Simulation summary

Tersoff (force field) gives diamond-cubic Ge (space group Fd-3m) an atomic volume of 23 Å³/atom. When it is measured, the volume is 22.64 Å³/atom (298 K, diffraction).
PET-OMAD-S (machine-learned potential) gives α-germanium monotelluride (space group #160) (biaxially strained by +0.75% in the (0001) plane) an atomic volume of 26 Å³/atom. Measurements on unstrained GeTe (Fm-3m) find a volume of 27.16 Å³/atom (diffraction).
PET-MAD-S 1.6 (machine-learned potential) gives cubic rubidium hexaiodostannate(IV) (biaxially strained by +1.2% in the (001) plane) an atomic volume of 44 Å³/atom. In experiments on unstrained Rb2SnI6 (Fm-3m), the volume is 43.36 Å³/atom (diffraction).
PET-OMat-S (machine-learned potential) gives MgZn2O3 (space group Cm) an atomic volume of 12 Å³/atom.
rev-vdW-DF2 gives trigonal In2Al2N3Sb (space group #156) (2 GPa) an atomic volume of 16 Å³/atom.
DFT-LDA gives trigonal Sn4Si4C5Ge3 (space group #156) (3 GPa) an atomic volume of 16 Å³/atom.
GGA-PBE gives monoclinic Ni3Sn3Sb (space group #8) an atomic volume of 18 Å³/atom.
MACE-MPA-0 (machine-learned potential) gives monoclinic AuCuMn2Sb2 (space group #8) an atomic volume of 21 Å³/atom.
PET-OMAD-S (machine-learned potential) predicts that monoclinic ordered Ga1.5Al0.5BN3 (space group #8) (8 GPa) has an atomic volume of 9 Å³/atom.
MACE-MPA-0 (machine-learned potential) predicts that orthorhombic CsPbSnI5 (space group #69) has an atomic volume of 45 Å³/atom.
CHGNet 0.3.0 (machine-learned potential) gives KCdI3 (space group Pm-3m) (at 4 GPa) an atomic volume of 37 Å³/atom.
PET-OMat-S (machine-learned potential) predicts that orthorhombic Sn2CO6 (space group #21) (6 GPa) has an atomic volume of 15 Å³/atom.
GGA-PBE predicts that monoclinic CSi3 (space group #12) has an atomic volume of 15 Å³/atom.
GFN1-xTB (tight binding) gives rhombohedral ordered Ga0.6Al0.4As0.8Sb0.2 (space group #160) an atomic volume of 24 Å³/atom.
GGA-PBE gives trigonal Li2MnF6 (lithium hexafluoromanganate(IV)) (space group #163) an atomic volume of 11 Å³/atom. In the lab, Li2MnF6 (P-3m1) shows a volume of 10.44 Å³/atom (diffraction).
PET-OMAD-S (machine-learned potential) gives monoclinic YSc2AlN4 (space group #8) (biaxially strained by -0.75% in the (100) plane) an atomic volume of 11 Å³/atom.